Within M05-2X, AuVF6 [R-3] (+3% uniaxial strain along [0001], other dimensions held) is found to have a calculated smallest direct gap of 5.195 eV. Within B1WC, CuInS2 [R-3m] is found to have a calculated smallest direct gap of 2.262 eV. As measured, CuInS2 (I-42d) has a band gap of 1.5 eV (optical absorption and thermoreflectance). AgCl7In2 [R-3m] was studied in CAM-B3LYP, where its calculated smallest direct gap equals 4.687 eV. Within HSE, Al2As3In5Sb4 [R3m] (same cell size and shape as Ga5Al2As3Sb4) is found to have a calculated smallest direct gap of 0.538 eV. Within GGA-PBEsol, AgAlO2 [P63/mmc] (+2.4% (11-20) biaxial strain, out-of-plane dimension fixed) is found to have a calculated smallest direct gap of 2.185 eV. C6Br4F8N2O6 [P-1] was studied in PBE0-1/3+SOC, where its calculated smallest direct gap equals 6.011 eV. In4Ga2Te3Se3 [P3m1] was studied in TASK, where its calculated smallest direct gap equals 1.332 eV. As2NaO7Sc [C2] ((001) biaxial strain, ε = +1%) was studied in MN15-L, where its calculated smallest direct gap equals 4.766 eV. Se4TiZr [C2] was studied in HSE06+D3(BJ), where its calculated smallest direct gap equals 0.543 eV. A free-standing 2D crystal of GeS3Sn (biaxial strain ε_∥ = +2%) was studied in SCAN, where its calculated smallest direct gap equals 2.308 eV. K2NbO6Ta [Cm] was studied in TPSS, where its calculated smallest direct gap equals 2.557 eV. CsRbLi2Br4 [Imm2] was studied in HSE, where its calculated smallest direct gap equals 5.317 eV. Within PBEsol+D3, SO3 [P-421c] (at 3 GPa) is found to have a calculated smallest direct gap of 5.952 eV. Within HSE, Ba3Ge2O6Sr [P-3m1] ((10-10) biaxial strain, ε = +2%) is found to have a calculated smallest direct gap of 2.990 eV, a hole mass (harmonic mean over directions) of 0.918 m_e, an energy relative to the unstrained cell of 3.833 meV/atom and a mean in-plane stress, positive in tension of 1.817 GPa. Within HSE06+D3(BJ), MgO6Zn5 [C222] (+1.6% (010) biaxial strain, out-of-plane dimension fixed) is found to have a calculated smallest direct gap of 2.690 eV. BeCd5SSe5 [P3m1] was studied in HSE, where its calculated smallest direct gap equals 1.669 eV and its median energy of the optical transitions equals 6.183 eV.